Calculated properties

MgGa$_2$HfO$_6$ (space group R3, rhombohedral) / GGA-PBEsol / volume: 10.5 Å³/atom
Al$_2$B$_2$P$_3$Sb (space group R3m, rhombohedral) / PET-OMat-S (machine-learned potential) / volume: 18.0 Å³/atom
CrNiP (space group Pnma, orthorhombic) / r²SCAN (remark: not the ground state; doubtful) / volume: 11.8 Å³/atom
Tl2ZrBr6 (space group C2/m) / HSE / volume: 35.5 Å³/atom
Al$_5$GaP$_4$As$_2$ (space group Cm, monoclinic) / HSE / volume: 21.2 Å³/atom
Mo3RuCo2Si3 (space group P3m1) / MACE-MPA-0 (machine-learned potential) / volume: 15.1 Å³/atom
La2Cu2Al5Ga (space group Amm2) / r2SCAN+D3(BJ)-ATM+SOC / volume: 19.2 Å³/atom
MgB4 (space group Pnma) / r²SCAN / volume: 8.9 Å³/atom; vs expt.: volume = 9.04 Å³/atom (diffraction)
FeCoAu$_4$ (space group Pm, monoclinic) / EAM (force field) (remark: doubtful: it relaxed to a cell whose proportions differ from the given one's by over 8%) / volume: 15.0 Å³/atom
Nb$_2$VMo (space group Fm$\bar{3}$m, cubic) / GGA-PBEsol / volume: 15.8 Å³/atom
ZrNiSi (space group P4/nmm, tetragonal) / r²SCAN / volume: 15.1 Å³/atom
Ti$_2$Ni$_3$ (space group C2/m, monoclinic) / r2SCAN+rVV10 / volume: 12.4 Å³/atom
CdI2 (space group P-3m1) / rVV10 / volume: 36.6 Å³/atom; vs expt.: volume = 35.47 Å³/atom (diffraction)
CdHgTe$_2$ (space group P2$_1$/c, monoclinic) / rVV10 / volume: 34.3 Å³/atom
GaNbO4 (space group P2/c) / r²SCAN / volume: 10.6 Å³/atom; vs expt.: GaNbO4 (C2): volume = 12.59 Å³/atom (diffraction)
TaPt$_3$Ni (space group C2/c, monoclinic) / EAM (force field) / volume: 14.6 Å³/atom
BaSrTe$_2$ (space group P4/mmm, tetragonal) / MACE-MPA-0 (machine-learned potential) / volume: 41.3 Å³/atom
Y$_6$GaTe$_5$ (space group C2/m, monoclinic) / GGA-PBEsol / volume: 27.8 Å³/atom
Y$_3$Ag$_2$Al (space group C2/m, monoclinic) / HISS / volume: 24.2 Å³/atom
NpCl$_3$ (space group P6$_3$/m, hexagonal) / GGA-PBEsol / volume: 24.2 Å³/atom; vs expt.: volume = 25.36 Å³/atom (diffraction)
Ti$_6$CON (space group P4$_2$nm, tetragonal) / HSE12s / volume: 12.2 Å³/atom
Cs$_2$WOBr$_2$Cl$_3$ (space group Fmm2, orthorhombic) / PET-MAD-S 1.6 (machine-learned potential) / volume: 31.3 Å³/atom
Pd$_2$CuIn$_3$ (space group P4/mmm, tetragonal) / HSEsol / volume: 16.8 Å³/atom
Ta$_2$V$_3$W (space group R$\bar{3}$m, rhombohedral) / GGA-PBEsol / volume: 15.2 Å³/atom